[GW (G0W0@HSE06)] CsHNaP in P3m1, at 3 GPa: calculated band-gap energy = 3.14 eV
[PBEsol] Sr3Si5 (strontium silicide) in P-62m: calculated band-gap energy = 0.00 eV
[HSE06+D3] Ga2SeTe in P-6m2, uniaxial [11-20] strain of +2.4%: mass per unit volume = 5.116 g/cm^3, mean nearest-neighbor separation = 2.505 Å, smallest first-neighbour distance of selenium = 2.502 Å, maximum first-shell Se–neighbour separation r_max = 2.529 Å, mean strain normal to the load axis = -0.713 %
[SevenNet-0 (machine-learned potential)] LaYCu2O4 (lanthanum yttrium copper oxide) in P-3m1: second-order elastic constant C44 = 10.76 GPa, Poisson's ratio (Hill) = 0.391
[revTPSS] CaLaSe2 (calcium lanthanum selenide) in P4/mmm: calculated band-gap energy = 0.00 eV
[PBEsol] HfZrTi2N4 in Cmmm: room-temperature resistivity = 20.2 uOhm cm
[PET-OMat-S (machine-learned potential)] intermetallic Nb2NiPt3 in C2: polycrystalline shear wave velocity = 2.571 km s⁻¹, Debye temperature from elastic wave velocities = 343.3 K
[HSE06] Ni5Sb (nickel antimonide) in Cmmm: formation energy = 0.00 eV per atom
[PBEsol] Y3LuNi4Sb4 (yttrium lutetium nickel antimonide) in P-43m: incompressibility = 103 GPa
[r2SCAN] dilithium peroxide in P42/mnm, uniaxial [100] strain of -1.6% (remark: without LO-TO splitting): maximum zone-center phonon frequency (no LO-TO splitting) = 875 cm^-1 [measured: unstrained LiO (P63/mmc): highest zone-centre phonon 790 cm⁻¹ (powder, Raman)]
[B3PW91] Hg2SSe in P-4m2: calculated band-gap energy = 0.37 eV
[LDA] Ba3Sb2O8 in R-3m, -2.4% biaxial strain in the (0001) plane: strain energy Es = 7.489 meV/atom, average in-plane stress (tensile positive) = -2.923 GPa